crystal, space group, case, functional, remark, result, expt.
SrCd2As2, "P-3m1, #164", with +1.2% equibiaxial strain parallel to (0001) in the ordered crystal's frame, GGA-PBEsol, -, cell length a 4.495 Å; cell length c 7.274 Å, "unstrained SrCd2As2 (P-3m1): a = 4.46, c = 7.42 Å"
HgCd2S2Se, "P3m1, #156", -, MACE-MPA-0 (machine-learned potential), -, volume 27.9 Å³/atom, -
bcc indium, -, -, GGA-PBE, -, density of states within about 0.4 eV of the Fermi energy 0.483 states/eV per atom; single-crystal elastic constant C11 29.12 GPa; single-crystal elastic constant C12 36.80 GPa; single-crystal elastic constant C44 5.33 GPa, -
tetragonal lanthanum oxyfluoride, -, "neutral O monovacancy, 24-atom supercell", HSE06@PBE, -, calculated maximum bandgap in the neighbourhood of the Fermi energy 4.548 eV; calculated energy separation between the highest filled and lowest empty states 1.567 eV, -
SnSi4CGe4, "Imm2, #44", -, DFT-LDA, doubtful: it includes the strain energy of another functional's geometry, E_f 0.28 eV per atom, -
InGaNSb, R3m, -, PET-OMat-S (machine-learned potential), -, volume 22.4 Å³/atom, -
ordered In0.5Ga0.5Se, "P63mc, #186", "substitutional Sn on the Ga site, (0001)-oriented, in-plane biaxial strain of -1.5%, 1 of 8 sites doped", DFT-LDA, -, calculated energy separation between the highest filled and lowest empty states 0.000 eV, -
hexagonal iron germanide, -, "(10-10) surface, 15.6-Å-thick slab", DFT-LDA, -, density of states within about 0.2 eV of the Fermi energy 1.010 states/eV per atom; near-EF spin polarization -47.39 %; largest atomic spin magnetic moment 1.273 μ_B, -
ordered Mg0.5Zn0.5Se, "P4/mmm, #123", -, r²SCAN+SOC, -, density of states within about 0.4 eV of the Fermi energy 0.076 states/eV per atom, -
GaInO3, "R3c, #161", "(11-20) surface, 7.9-Å-thick slab", HSE06@PBE, -, ionisation energy 8.09 eV, -
CaNi2Si2, "I4/mmm, #139", "(100) surface, 6.0-Å-thick slab", GGA-PBE, -, mean NN distance 2.405 Å; film thickness (nucleus to nucleus) 4.142 Å; separation of the closest pair of atoms 2.218 Å, -
MoGaSi, "P3212, #153", -, GGA-PBE, without LO-TO splitting, highest-frequency Γ mode without LO–TO splitting 344 cm^-1, -
Ba2OI2, Ibam, -, PBE+D3, doubtful: it includes the strain energy of another functional's geometry, E_f -2.39 eV per atom, -
Ga2CS, "R3m, #160", -, revPBE+D3(BJ), doubtful: it includes the strain energy of another functional's geometry, E_f -0.14 eV per atom, -
CrGeTe2, "Pnnm, #58", -, DFT-LDA, doubtful: it includes the strain energy of another functional's geometry, E_f 0.15 eV per atom, -
Cu3Sn, "Pmmn, #59", "(100) surface, 8.7-Å-thick slab", r2SCAN meta-GGA, doubtful: it includes the strain energy of another functional's geometry, surface energy γ 1.04 J m⁻², -